{"formula": "AuBa2Cl2F3", "sg": "No. 67", "xc": "r²SCAN", "net magnetic moment [μB per atom]": 0.0}
{"formula": "La2SeS2", "sg": "No. 62", "xc": "DD-r2SCANH with spin-orbit coupling", "computed band gap [eV]": 1.9}
{"formula": "EuTa2O6", "sg": "P-31m", "xc": "r²SCAN", "volume [Å³ per atom]": 14, "experiment": "EuTa2O6 (Pmmm): volume = 13.02 Å³/atom (diffraction)"}
{"formula": "α-CoI2", "xc": "r2SCAN+U+rVV10", "density [g/cm³]": 5.53, "energy above competing phases [meV/atom]": -204, "experiment": "density = 5.68 g/cm³ (α)"}
{"formula": "brownmillerite FeCoCa2O5", "sg": "No. 62", "xc": "r2SCAN+U", "volume [Å³ per atom]": 12, "experiment": "FeCoCa2O5 (Pbcm): volume = 12.24 Å³/atom (293 K, diffraction)"}
{"formula": "MnCs3Br5", "sg": "No. 140", "xc": "r2SCAN+U+rVV10", "formation energy [eV per atom]": -1.8}
{"formula": "TlSb2AsTe2", "sg": "No. 164", "xc": "r2SCAN+rVV10", "volume [Å³ per atom]": 30}
{"formula": "FeCr3Hf2", "sg": "No. 166", "xc": "GGA-PBE", "net magnetic moment [μB per atom]": 0.1}
{"formula": "CuCsTe4", "sg": "No. 19", "xc": "HSE", "computed least direct gap [eV]": 1.05}
{"formula": "YFe2B2", "sg": "I4/mmm", "case": "compare: mixture", "xc": "PBEsol against the same mixture", "energy in PBEsol above the mixture of its competing phases [meV per atom]": -75}
{"formula": "CrK3I3Cl2", "sg": "No. 15", "xc": "r2SCAN+U+rVV10", "remark": "the magnetic order is undecided", "largest atomic moment [μB]": 3.73, "magnetisation [T]": 0.15, "lead of parallel spins over the best other order [meV per magnetic atom]": 0.0}
{"formula": "GaLiO2", "sg": "No. 122", "xc": "HSE", "volume [Å³ per atom]": 11, "experiment": "GaLiO2 (Pna21): volume = 10.75 Å³/atom (diffraction)"}
{"formula": "Cd4Na2S5", "sg": "No. 160", "xc": "r2SCANh", "formation energy [eV per atom]": -0.9}
{"formula": "AlNaK2F6", "sg": "No. 225", "xc": "a fit to the RPA's screening (on r2SCAN's bands)", "inverse range of the screening [Å⁻¹]": 1.52}
{"formula": "GdScTa2B6", "sg": "Pm", "xc": "r²SCAN", "net magnetic moment [μB per atom]": 0.0}
{"formula": "Ba2Na2OTe2", "sg": "No. 49", "xc": "HSE", "computed least direct gap [eV]": 2.50}
{"formula": "Cr3Sc3S7", "sg": "No. 146", "xc": "r²SCAN", "density [g/cm³]": 3.57, "energy above competing phases [meV/atom]": 58, "cohesive energy [eV/atom]": 4.88, "states at Fermi level [per eV per atom]": 0.50}
{"formula": "BiCs4SbCl12", "sg": "No. 166", "xc": "HSE", "computed band gap [eV]": 0.0}
{"formula": "Li2Si2O5", "sg": "No. 37", "xc": "HSE", "computed band gap [eV]": 7.1}
{"formula": "SrHCl", "sg": "P4/nmm", "xc": "HSE", "net magnetic moment [μB per atom]": 0.0}
{"formula": "EuIF", "sg": "No. 166", "xc": "r2SCAN+rVV10", "volume [Å³ per atom]": 28}
{"formula": "Al11Ni10Ti10Li9", "sg": "No. 115", "xc": "r²SCAN", "formation energy [eV per atom]": -0.5}
{"formula": "Ca2KCsF6", "sg": "No. 65", "xc": "r2SCAN0", "computed least direct gap [eV]": 10.12, "density [g/cm³]": 3.44, "energy above competing phases [meV/atom]": 18}
{"formula": "LuCl2", "sg": "P42/mnm", "xc": "r²SCAN", "volume [Å³ per atom]": 25}
{"formula": "Pt3Zr3Sb4", "sg": "No. 220", "xc": "r2SCAN+rVV10", "computed least direct gap [eV]": 1.17}
{"formula": "Pb2NaSe3", "sg": "No. 71", "xc": "r²SCAN", "computed band gap [eV]": 0.0}
{"formula": "NbZrGe", "sg": "No. 139", "xc": "r²SCAN", "net magnetic moment [μB per atom]": 0.0}
{"formula": "K2Pt3Ga", "sg": "R-3m", "xc": "rev-vdW-DF2", "formation energy [eV per atom]": -0.3}
{"formula": "P2S8", "sg": "No. 1", "xc": "r2SCAN+D4", "lattice energy [kJ/mol]": 145.3}
{"formula": "Rb2CuInBr6", "sg": "Fm-3m", "xc": "r2SCAN+rVV10", "volume [Å³ per atom]": 30}
{"formula": "LuLaTl2O4", "sg": "No. 10", "xc": "HSE", "computed least direct gap [eV]": 2.17}
{"formula": "PdMnSi", "sg": "No. 189", "xc": "GGA-PBE", "formation energy [eV per atom]": -0.4}